DFT results

1. Ti2HfCN2 (I4mm), -2.4% (001) biaxial strain: PBEsol lattice constant a 2.995 Å, c 13.29 Å, density ρ 8.755 g/cm^3, mean nearest-neighbour distance 2.100 Å, shortest Hf–neighbor distance in the first coordination shell 2.119 Å, longest Hf–neighbour distance in the first coordination sphere 2.260 Å
2. δ′-NbN (P6_3/mmc), initialized in the P63/mmc phase: PET-OMAD-S (machine-learned potential) V/N 10.4 A^3/atom [experimental value: volume = 10.55 Å³/atom (diffraction)]
3. Sr2CoMoO6 (Fm-3m), external pressure of 2 GPa: optB88-vdW density of states within about 0.2 eV of the Fermi energy 0.184 states/eV per atom, spin polarization ratio near the Fermi energy 98.04 %, maximum local spin moment 0.977 Bohr magnetons
4. In2GaNAs2 (Imm2): PET-MAD-S 1.6 (machine-learned potential) (remark: without LO-TO splitting) highest-frequency Γ mode without LO–TO splitting 430 cm^-1
5. SrHfO3 (P4/mbm): SevenNet-l3i5 (machine-learned potential) V/N 14.0 A^3/atom
6. orthorhombic Ca2Ge: WC theoretical band-gap energy 0.25 eV
7. Rb2SnPbI6 (P4/mmm): PET-MAD-S 1.6 (machine-learned potential) K0 16 GPa
8. NbS2, 2D sheet: SevenNet-l3i5 (machine-learned potential) (remark: without LO-TO splitting) highest-frequency Γ mode without LO–TO splitting 359 cm^-1
9. LuPb2TaO6 (P4/mmm): revTPSS (remark: doubtful: it includes the strain energy of another functional's geometry) E_f -2.29 eV atom⁻¹
10. LiGaF4 (P-43m): PBEsol εs 8.4
11. Ga5P2As2Sb (I-4m2), +3.6% biaxial strain in the (001) plane: PBEsol V/N 23.5 A^3/atom
12. Cs2ScTa2O8 (P4/mmm): MACE-MPA-0 (machine-learned potential) V/N 17.4 A^3/atom
13. Al2NP (P-4m2): PET-MAD-S 1.6 (machine-learned potential) lowest zone-centre optic mode frequency (negative when imaginary) 131.4 cm^-1
14. LiGaSe2 (R3m), strained +3.6% in shear between [1-100] and [0001]: PET-OMAD-S (machine-learned potential) lowest zone-centre optic mode frequency (negative when imaginary) 48.32 cm^-1
15. SnSi3C2Ge2 (Pmm2): PBEsol E_f 0.36 eV atom⁻¹
16. CsO (Immm), uniaxial strain ∥ [001]: +3%, transverse dimensions constant: PBEsol εs 8.0
17. SnSiGe2 (P-4m2), uniaxial strain ∥ [100]: -3%, transverse dimensions constant: LDA (remark: without LO-TO splitting) highest-frequency Γ mode without LO–TO splitting 380 cm^-1
18. w-BN, -1.6% (11-20) biaxial strain: PBEsol lowest zone-centre optic mode frequency (negative when imaginary) 468.3 cm^-1, relative permittivity εr (electronic contribution, averaged over directions) 4.615, directionally averaged long-wavelength refractive index 2.148 [experimental value: unstrained BN (4-coordinated): refractive index = 2.117 (at 589 nm); unstrained BN (zincblende, F-43m): electronic permittivity = 4.5]
19. CdSnO2 (P4mm): LDA (remark: doubtful: it includes the strain energy of another functional's geometry) E_f -1.17 eV atom⁻¹
20. MgSc7 (P-6m2), +1.2% biaxial strain in the (0001) plane: LDA perpendicular strain ε⊥ along the (0001) normal -0.691 %
21. NiIrCl6 (C2), uniaxial strain ∥ [100]: -4.5%, transverse dimensions constant: PBE+D3(BJ) mean nearest-neighbour distance 2.313 Å, shortest Cl–neighbor distance in the first coordination shell 2.297 Å, longest Cl–neighbour distance in the first coordination sphere 2.338 Å
22. Ge2TiSbTe5 (P3m1), uniaxial strain ε = -3% along [11-20]: rev-vdW-DF2 V/N 27.9 A^3/atom
23. Mn2AgTe4 (Fd-3m): PBEsol density of states within about 0.4 eV of the Fermi energy 0.666 states/eV per atom, spin polarization ratio near the Fermi energy -5.26 %, maximum local spin moment 3.213 Bohr magnetons
24. MgNi2Si (P6_3/mmc): SevenNet-l3i5 (machine-learned potential) lowest zone-centre optic mode frequency (negative when imaginary) 97.49 cm^-1